Crystal  Space group  Case  Functional  Remark  Result  observed
Ir3TiMg2  Cmmm  (110) face  r²SCAN  -  work function 4.08 eV  -
Y3GaTe2  C2/m  -  r2SCAN+rVV10  -  D_calc 5.79 g/cm³; E_hull (compound itself excluded from the hull) 14 meV/atom; cohesive energy Ec 4.84 eV atom⁻¹; electronic density of states at the Fermi level N(EF) 0.22 per eV per atom  -
FeCrTeO6  P42nm  -  r²SCAN  -  max. atomic moment 3.90 μ_B; volume magnetization μ0M 0.24 T; magnetic energy difference ΔE = E_other − EFM (lowest-energy other order) -75 meV per magnetic atom  -
Ru4CaB4  P42/n  -  r²SCAN  -  computed band-gap energy 0.00 eV  -
Ga4Te5S  Pmm2  -  r2SCAN+rVV10  -  average volume per atom 30.0 Å³/atom  -
WC-type TaN  -  -  GGA-PBEsol  -  average volume per atom 10.6 Å³/atom  volume 10.78 Å³/atom (diffraction)
CuAlSeS  Cc  -  r²SCAN  -  D_calc 4.21 g/cm³; E_hull (compound itself excluded from the hull) 5 meV/atom; cohesive energy Ec 4.10 eV atom⁻¹  -
Ta3TeI6Br  Cm  -  HSE06+D3  -  computed band-gap energy 1.19 eV  -
chalcopyrite GaAgS2  I-42d  (110) face  RPBE  relaxed again to a volume 9% larger than its try's  E_ads(C) from RPBE 4.42 eV  -
CdLi2Si  P63/mmc  -  r²SCAN  -  average volume per atom 17.8 Å³/atom  -
BiCoO5P  P21/c  -  r2SCAN+U  -  average volume per atom 12.8 Å³/atom  volume 12.71 Å³/atom (293 K, diffraction)
UFeIr2  P4/mmm  (111) surface  RPBE  -  E_ads(H) from RPBE -0.48 eV; E_ads(O) from RPBE -0.95 eV; DFT-RPBE ΔΔE_ads(H − O) 0.47 eV  -
zinc-blende BeS  F-43m  N on S's site  r2SCAN, against HSE06's band edges  -  acceptor transition level relative to the valence band maximum 0.33 eV; depth of the defect's deepest level from the nearer band edge 0.33 eV  -
GaIn4AgSe8  P-42m  (001) face  r2SCAN+rVV10  -  ionisation energy 5.66 eV  -
SrZr2O5  Pnma  (100) surface  r²SCAN  -  E_surf 0.90 J m-2  -
GaCu2Ba  R-3m  -  r²SCAN  -  D_calc 6.17 g/cm³; E_hull (compound itself excluded from the hull) 5 meV/atom; cohesive energy Ec 3.42 eV atom⁻¹; electronic density of states at the Fermi level N(EF) 0.45 per eV per atom  -
Al5Mn2Sc  I4/mmm  -  r²SCAN  -  max. atomic moment 3.10 μ_B; volume magnetization μ0M 0.00 T; magnitude of the spin polarisation P at the Fermi energy 0.00 %; magnetic energy difference ΔE = E_other − EFM (lowest-energy other order) -13 meV per magnetic atom  -
InPt4Pr  F-43m  hydrogen at an interstitial site  r²SCAN  4f moments left out  H binding energy (one added atom) 0.10 eV; volume occupied by a single inserted H atom 7.5 Å^3; change in total magnetization of the cell upon insertion of one H atom 0.00 μ_B  -
Ga5Sc3O12  Cm  -  the study of doping limits (r2SCAN, against HSE06's band edges)  -  n-type doping limit below the CBM -0.18 eV  -
MgSiAsP  I212121  iron at an interstitial site  the study of a defect in DD-RSH-CAM (with r2SCAN's lattice and size correction)  -  distance of the deepest charge transition level from the closer band edge, calculated with DD-RSH-CAM 0.56 eV  -
sulvanite-type TaCu3Te4  -  -  r2SCAN+rVV10  -  D_calc 7.11 g/cm³; E_hull (compound itself excluded from the hull) -72 meV/atom; cohesive energy Ec 4.11 eV atom⁻¹  -
BeTa2  I4/mcm  -  r2SCAN+rVV10  -  net magnetic moment μ 0.00 μB/atom  -
GaIr2La2  C2/c  -  r²SCAN  -  B0 105 GPa  -
CuTmS2  Pnma  -  r2SCAN+rVV10  -  D_calc 6.25 g/cm³; E_hull (compound itself excluded from the hull) -16 meV/atom  -
GaInTeSe  P-6m2  -  r2SCAN+rVV10  -  average volume per atom 29.9 Å³/atom  -
chalcopyrite BeSiP2  -  (100) face  r²SCAN  -  E_surf 1.36 J m-2  -
PdTa2Se6  C2/m  -  r2SCAN+rVV10  -  energy barrier for interlayer sliding 5.03 meV/Å²; sliding energy barrier (higher value if there are two interlayer gaps) 5.03 meV/Å²  -
Al5Se8  F-43m  (311) face  GGA-PBEsol  -  E_surf 0.26 J m-2  -
Ti5Ga3  P63/mcm  -  r²SCAN  -  max. atomic moment 0.47 μ_B; volume magnetization μ0M 0.16 T; magnitude of the spin polarisation P at the Fermi energy 44 %; magnetic energy difference ΔE = E_other − EFM (lowest-energy other order) 7 meV per magnetic atom  -
Sn3HfO8  P2  -  r²SCAN  -  enthalpy of formation -2.32 eV atom⁻¹  -
PbCd2As4  Pnma  (101) face  r²SCAN  -  E_surf 0.44 J m-2  -
HfBi4  P4/mcc  -  r2SCAN+rVV10  -  B0 33 GPa  -